Simulation summary

Within PBE+D3(BJ), the (10-10) surface plane of Al<sub>3</sub>Cu (space group P-3m1) (9.6 Å thick) is found to have an electron work function of 4.3 eV.

Within GGA-PBE, an isolated sheet of CIY is found to have an electron work function of 4.4 eV.

Within GGA-PBE, a thin film exposing the (111) face of Al<sub>2</sub>Pd (approximately 14 Å thick, with Cd on the outermost Al sites) is found to have an electron work function of 3.7 eV.

Within WC, the (110) surface plane of Cu<sub>4</sub>NbTi (space group Amm2) (5.7 Å thick) is found to have an electron work function of 3.6 eV.

Within optB88-vdW, an isolated sheet of NbS<sub>2</sub>Se<sub>2</sub>W (space group Cm) (2 ML) (remark: doubtful) is found to have an electron work function of 6.0 eV.

The (010) surface plane of orthorhombic B<sub>4</sub>Fe (5.3 Å thick) was studied in DFT-LDA (remark: doubtful), where its electron work function equals 6.2 eV.

Within GGA-PBE, the (11-20) surface plane of Al<sub>2</sub>EuSi<sub>2</sub> (space group P-3m1) (4.2 Å thick) is found to have an electron work function of 3.8 eV.

The (110) surface plane of N<sub>5</sub>Sc<sub>4</sub>Y (space group I4/mmm) (9.1 Å thick) was studied in GGA-PBEsol, where its electron work function equals 3.3 eV.

The (110) surface plane of AuCuInLi (space group F-43m) (6.6 Å thick) was studied in GGA-PBEsol, where its electron work function equals 3.9 eV.

The (101) surface plane of As<sub>2</sub>Ni<sub>2</sub>Sr (space group I4/mmm) (11.6 Å thick) was studied in GGA-PBE, where its electron work function equals 4.4 eV.

Within DFT-LDA, a thin film exposing the (010) face of PtSi<sub>2</sub>Ti (with a thickness of about 13 Å, orientation given in the ordered crystal's own axes) is found to have an electron work function of 5.0 eV.

Within GGA-PBE, a thin film exposing the (010) face of SiZr (approximately 8 Å thick, with Al on the outermost Si sites) is found to have an electron work function of 4.0 eV.

Within r²SCAN, a thin film exposing the (10-11) face of OTi<sub>2</sub> (roughly 11 angstroms thick) is found to have an electron work function of 3.5 eV.

The (111) surface plane of Ag<sub>3</sub>Pt (space group Pm-3m) (6.9 Å thick) was studied in GGA-PBEsol, where its electron work function equals 4.9 eV.

Within r²SCAN, the (11-20) surface plane of delta-NW (5.7 Å thick) is found to have an electron work function of 4.5 eV. Experimentally, NW (phase not stated) has a work function of 5 eV (capacitor top electrode material).

A thin film exposing the (10-10) face of AuCuSb<sub>2</sub> (approximately 11 Å thick, with Ag on the outermost Sb sites) was studied in GGA-PBE, where its electron work function equals 4.5 eV.

The (110) surface plane of body-centered cubic Nb (13.9 Å thick) was studied in GGA-PBEsol, where its electron work function equals 4.6 eV. Experimentally, the (110) surface of Nb (Im-3m) has a work function of 4.63 eV ((110) face).

The (110) surface of B2 CaCd (space group Pm-3m) (13.3 Å film) was studied in RPBE, where its electron work function equals 2.1 eV.

Within GGA-PBEsol, the (100) surface plane of ordered Ga<sub>0.8</sub>Al<sub>0.2</sub>As (space group I-4) (4.5 Å thick) is found to have an electron work function of 4.7 eV.

The (100) surface plane of BiIn (space group P4/nmm) (7.5 Å thick) was studied in GGA-PBEsol, where its electron work function equals 4.1 eV.

Within PBE+D3, an isolated sheet of GeSSe (space group P3m1) (4 ML) (remark: doubtful) is found to have an electron work function of 5.9 eV.

The (11-20) surface plane of Ca<sub>2</sub>N (space group R-3m) (8.9 Å thick) was studied in WC, where its electron work function equals 2.3 eV. Experiment gives Ca2N (R-3m) a work function of 3.5 eV (photoemission).

The (001) surface plane of C<sub>3</sub>Ta<sub>2</sub>Ti (space group Immm) (18.7 Å thick) was studied in r²SCAN, where its electron work function equals 4.0 eV.

Within GGA-PBEsol, the (100) surface plane of Co<sub>2</sub>Si<sub>2</sub>Zr (space group I4/mmm) (7.4 Å thick) is found to have an electron work function of 4.6 eV.